DFT results

MgZnO2 (P63mc)
functional: GGA-PBEsol
calculated lowest direct band-gap energy E$_{dir}$: 1.657 eV
experiment: MgZnO2 (alloy, P63mc): band gap = 4.5 eV (film)

trigonal Co$_{2}$Ge$_{2}$TiZn (P-3m1, No. 164)
functional: DFT-LDA
ΔH$_{f}$: -0.4 eV/atom

TiAu5 (Cmmm), at 5 GPa
functional: DFT-LDA
magnetic moment per atom: 0.1 μ_B/atom

orthorhombic Ag$_{3}$Al$_{2}$Au$_{3}$GaY$_{3}$ (Imm2, No. 44)
functional: PET-OMat-S (machine-learned potential)
ΔH$_{f}$: -0.5 eV/atom

monoclinic ordered Ge$_{0.5}$Si$_{1.5}$C$_{3}$ (Cm, No. 8)
functional: HSEsol
atomic volume: 10 Å³/atom

tetragonal AsGa$_{4}$P$_{2}$Sb (I-4, No. 82)
functional: PET-OMat-S (machine-learned potential)
ΔH$_{f}$: -0.3 eV/atom

orthorhombic AuCaCu (Imm2, No. 44)
functional: AM05
calculated electronic band gap: 0.0 eV

HfMoSi (P-62m), on the lattice of TaMoSi
functional: MS2
near-Fermi-level density of states (DOS, window half-width ≈ 0.2 eV): 0.864 states/eV per atom

Ru3ZnSiGe (I4/mmm)
functional: vdW-DF-cx
remark: doubtful: it includes the strain energy of another functional's geometry
enthalpy of mixing ΔH$_{mix}$ from the P4/mmm end members Ru$_{3}$ZnSi$_{2}$ and Ru$_{3}$ZnGe$_{2}$: 13.92 meV atom⁻¹

rutile (O$_{2}$Ti)
functional: DFT-LDA
atomic volume: 10 Å³/atom
experiment: volume = 10.38 Å³/atom (diffraction)

monoclinic C$_{2}$NbSiW$_{2}$ (Cm, No. 8)
functional: GGA-PBEsol
remark: without LO-TO splitting
highest-frequency Γ mode without LO–TO splitting: 647 cm-1

tetragonal Cd$_{4}$HgSeTe$_{4}$ (I-4, No. 82)
functional: TM
conduction-band effective mass: 0.05 m_0

cubic K$_{2}$O$_{6}$OsSr (Fm-3m, No. 225)
functional: r²SCAN
Voigt-Reuss-Hill Poisson ratio ν$_{VRH}$: 0.308
polycrystalline longitudinal elastic wave velocity v$_{l}$: 5.233 km s⁻¹
S-wave velocity of the polycrystalline material: 2.756 km s⁻¹
Debye temperature from elastic wave velocities: 365.8 K

cubic Ag$_{4}$AlSc (F-43m, No. 216), constrained to the ScCu$_{4}$Al lattice
functional: SevenNet-0 (machine-learned potential)
remark: without LO-TO splitting
highest-frequency Γ mode without LO–TO splitting: 536 cm-1

rhombohedral Si$_{2}$Sr (R-3m, No. 166)
functional: PET-OMat-S (machine-learned potential)
remark: without LO-TO splitting
highest-frequency Γ mode without LO–TO splitting: 425 cm-1

orthorhombic Bi$_{3}$O$_{4}$S$_{4}$Sb (Amm2, No. 38)
functional: GGA-PBEsol
atomic volume: 18 Å³/atom